DFT results

crystal	symmetry	case	measured	theory	result
orthorhombic LiCaN	Pnma	-	-	DD-r²SCANH	calculated energy gap 3.02 eV
orthorhombic Rb<sub>2</sub>Au<sub>3</sub>Tl	Pmma	-	volume = 28.76 Å³/atom (293 K, diffraction)	r²SCAN+rVV10	atomic volume 28.8 Å^3/atom
orthorhombic germanium diiodide	Pnma	-	-	r²SCAN+D4	magnetization M 0.00 μB per atom
Y4NiCu3Si4	P-6m2	wavelength: 633, thickness: 10	-	PBEsol	CIELAB b* 18; chroma √(a*² + b*²) 20; solar absorptance of a flat surface 43 %; T<sub>vis</sub> (daylight, 10 nm thick film) 48 %; hyperbolic bandwidth 0.00 eV; polarised reflectance contrast ΔR at 633 nm 17 points